Calculated properties

According to DFT (PBE), perovskite TiFeO3 (space group Pnma) has a magnetization M of 0.80 Bohr magnetons per atom.
According to HSE06 hybrid DFT, O3PbRu (space group Pm-3m) (P = 7.5 GPa) has a magnetization M of 0.40 Bohr magnetons per atom.
According to r²SCAN+rVV10, Co5Ir3 (space group Cmm2) has a magnetization M of 1.29 Bohr magnetons per atom.
According to DFT (PBE), CoFeNi (space group P3m1) (+1% equibiaxial strain in (0001)) has a magnetization M of 1.61 Bohr magnetons per atom. Measurements on unstrained Fe0.3333Co0.3333Ni0.3333 (alloy, Fm-3m) find a saturation moment per atom of 1.7 μB (5 K, SQUID magnetometry).
According to DFT (PBEsol), Al2FeLa3O9 (space group P4/mmm) (-1% equibiaxial strain in (001)) (remark: doubtful) has a magnetization M of 0.16 Bohr magnetons per atom.
At the r2SCAN meta-GGA level, HgMnSe2 (space group P3m1) shows a magnetization M of 1.25 Bohr magnetons per atom.
At the r2SCAN meta-GGA level, barium iron tantalate (space group P4/mmm) (FM ordering) shows a magnetization M of 0.47 Bohr magnetons per atom.
At the r2SCAN meta-GGA level, europium(II) hydride (space group Fm-3m) shows a magnetization M of 2.32 Bohr magnetons per atom.